Calculated properties

With rev-vdW-DF2, under hydrostatic pressure, we obtain for FeOCl (Pmmn) a bulk modulus of 28 GPa. Experiment gives it a bulk modulus of 45 GPa (FeOCl type, 6 K, XRD equation of state). Calculations on K2CuNbS4 (Fddd) with HSEsol yield an a-axis lattice constant of 5.516 Å, a b of 13.068 Å and a c lattice constant of 22.919 Å. When it is measured, a = 5.585, b = 13.132, c = 23.126 Å (diffraction, on the paper's own axes). Calculations on CsGdHgSe3 (Cmcm) with rev-vdW-DF2 yield an a-axis lattice constant of 4.288 Å, a b of 15.830 Å and a c lattice constant of 11.101 Å. As measured, it has a = 4.238, b = 15.73, c = 11.011 Å (153 K, diffraction, on the paper's own axes). With AM05, we obtain for cubic Laves phase LaAl2 an elastic constant C33 of 151 GPa, an elastic constant C44 of 44.8 GPa and an elastic constant C66 of 44.8 GPa.